Simulation summary

compound & symmetry & system & theory & remark & result & measured \\
\hline
tetragonal MnAuAg(110) slab & I4mm, #107 & thickness t = 11.8 Å & HSEsol & - & calculated bandgap 0.0 eV & - \\
rhombohedral CdIn2GeO6 & R3, #146 & - & HLE17 & - & calculated maximum gap around the Fermi energy 1.845 eV; calculated electronic gap between occupied and empty levels 1.845 eV & - \\
rhombohedral Mg3ZnC4N8 & R-3m, #166 & - & hybrid DFT (HSE06) & - & directional harmonic mean hole mass ⟨1/m_h*⟩⁻¹ 0.902 mₑ; mixing enthalpy with respect to R-3m MgCN2 and R-3m ZnCN2 0.161 meV/atom & - \\
bcc elemental tantalum & - & substitutional Ni impurity (Ni_Ta), 1 of 32 replaced & mBEEF & doubtful & density of electronic states g(E) within roughly 0.4 eV on either side of the Fermi level 1.226 states/eV per atom & - \\
cubic Cu7BiO12 & Im-3, #204 & - & hybrid DFT (HSE06) & - & density of electronic states g(E) within roughly 0.4 eV on either side of the Fermi level 0.236 states/eV per atom & - \\
rhombohedral BaRh2Sb & R-3m, #166 & - & r2SCAN+rVV10+SOC & - & density of electronic states g(E) within roughly 0.2 eV on either side of the Fermi level 0.402 states/eV per atom; average v_F 4.294 10⁵ m/s & - \\
rhombohedral Cd2Zn5S7 & R3m, #160 & I incorporated on the S sublattice (I_S) (site 5 of 7), 1 of 21 replaced & r2SCAN+D4 & - & ΔE_sub 2.7 eV & - \\
tetragonal Ti2NiB2 & P4/mbm, #127 & Mn incorporated on the Ni sublattice (Mn_Ni), 1 of 8 replaced & hybrid DFT (HSE06) & doubtful: it includes the strain energy of another functional's geometry & ΔE_sub 1.4 eV & - \\
rhombohedral Mg2Rh3Ge2 & R-3m, #166 & neutral Mg-on-Ge antisite (Mg_Ge), 28 atoms per supercell & DFT (r2SCAN) & - & density of electronic states g(E) within roughly 0.4 eV on either side of the Fermi level 0.405 states/eV per atom & - \\
tetragonal GeSc2Te4(100) slab & I-4m2, #119 & thickness t = 5.8 Å & hybrid DFT (HSE06) & - & electron affinity χ 3.8 eV & - \\
tetragonal SrAg2Al2 & I4/mmm, #139 & - & SCAN+rVV10 & doubtful: it includes the strain energy of another functional's geometry & E_f -0.3 eV atom⁻¹ & - \\
trigonal Au6GeBi2 & P-3m1, #164 & - & PET-OMat-S (machine-learned potential) & doubtful: it relaxed to a cell whose proportions differ from the given one's by over 8% & E_f 0.0 eV atom⁻¹ & - \\
Pd2AsSe & P21/c & - & HSE12s & - & density of electronic states g(E) within roughly 0.4 eV on either side of the Fermi level 0.365 states/eV per atom & - \\
layered hexagonal MgMoN2 & - & Sb incorporated on the Mg sublattice (Sb_Mg), 1 of 8 replaced & mBEEF & - & calculated maximum gap around the Fermi energy 0.472 eV; calculated electronic gap between occupied and empty levels 0.000 eV & - \\
barium aluminum sulfide (BaAl2S4) & - & (100) slab, thickness: approx. 8 Å, indexing: ordered cell & DFT (r2SCAN) & - & calculated bandgap 4.0 eV & - \\
tetragonal TiBi & P4/nmm, #129 & atomically thin sheet, N = 2 layers & r2SCAN+D3(BJ) & - & work function Φ 4.3 eV & - \\
tetragonal LiZn2GaS4 & I-42m, #121 & Al incorporated on the Zn sublattice (Al_Zn), 1 of 8 replaced & hybrid DFT (HSE06) & - & calculated maximum gap around the Fermi energy 3.615 eV; calculated electronic gap between occupied and empty levels 0.000 eV & - \\
Hf2RuSi2 & P4/mbm & (100) surface, 15.6 Å film & TM & - & density of electronic states g(E) within roughly 0.2 eV on either side of the Fermi level 0.523 states/eV per atom & - \\
hexagonal Sc3Zn4SnSi & P-6, #174 & - & MACE-MPA-0 (machine-learned potential) & - & cell volume per atom 18 Å³ per atom & - \\
LuCd17S18 & R3m & - & DFT (r2SCAN) & - & lattice parameter a 12.55 Å; length of lattice vector c 20.43 Å & - \\
rhombohedral BaGe7P12 & R-3, #148 & Sn incorporated on the Ge sublattice (Sn_Ge) (6-fold site), 1 of 14 replaced & r2SCAN+SOC & - & calculated maximum gap around the Fermi energy 1.325 eV; calculated electronic gap between occupied and empty levels 1.325 eV & undoped BaGe7P12 (R-3): band gap 1.6 eV (powder, diffuse reflectance) \\
LiAuC2 & P-6m2 & - & DFT (r2SCAN) & - & Hill shear modulus 25.67 GPa; E_VRH 66.76 GPa; second-order elastic constant C11 35.65 GPa; second-order elastic constant C12 22.18 GPa; second-order elastic constant C13 5.47 GPa; second-order elastic constant C33 613.9 GPa & - \\
Zn2In2O5 & R3m & P substituting for O (site 5 of 5), 1 in 20 & AM05 & - & total spin magnetic moment of the cell 0.951 Bohr magnetons; largest local magnetic moment (spin contribution) 0.473 Bohr magnetons & - \\
tetragonal ScV4Al8 & I4/mmm, #139 & Si incorporated on the Al sublattice (Si_Al) (10-fold site), 1 of 16 replaced & PET-OMat-S (machine-learned potential) & - & ΔE_sub -0.4 eV & - \\
monoclinic Sr2Ni2As2N & C2/m, #12 & - & DFT (r2SCAN) & - & density of electronic states g(E) within roughly 0.4 eV on either side of the Fermi level 0.587 states/eV per atom & - \\
scheelite rubidium perrhenate & - & - & DFT (r2SCAN) & - & E_f -2.1 eV atom⁻¹ & formation enthalpy -1103 kJ/mol (evaluated thermochemical data) \\
tetragonal Sr3CaF8 & I4/mmm, #139 & Ag incorporated on the Ca sublattice (Ag_Ca), 1 of 4 replaced & DFT-PBEsol & - & total spin magnetic moment of the cell 1 Bohr magnetons; largest local magnetic moment (spin contribution) 0.551 Bohr magnetons & - \\
tetragonal Ti12Cu3Ni & I4/mmm, #139 & - & hybrid DFT (HSE06) & doubtful: it includes the strain energy of another functional's geometry & mixing enthalpy with respect to P4/mmm Ti3Cu and P4/mmm Ti3Ni 6.121 meV/atom & - \\
rhombohedral NaAcPo2(11-20) slab & R-3m, #166 & thickness t = 7.2 Å & DFT-PBEsol & - & ionisation energy 3.9 eV & - \\
Ba2CrNbO6 & Fm-3m & Co substituting for Cr, 1 in 4 & DFT (r2SCAN) & not the ground state; doubtful: the moment doesn't fit the electron count, so bands are partly filled on this k-mesh & total spin magnetic moment of the cell 12.72 Bohr magnetons; largest local magnetic moment (spin contribution) 3.017 Bohr magnetons & - \\
rhombohedral Sr4HgPb2(10-11) slab & R-3m, #166 & thickness t = 9.6 Å & DFT (LDA) & - & work function Φ 3.1 eV & - \\
tetragonal Ta2Nb2Ru(110) slab & I4/mmm, #139 & thickness t = 6.8 Å & DFT (r2SCAN) & - & average nearest-neighbour interatomic distance 2.687 Å; slab thickness d between the centres of the outermost atoms 4.682 Å; shortest interatomic distance d_min 2.596 Å & - \\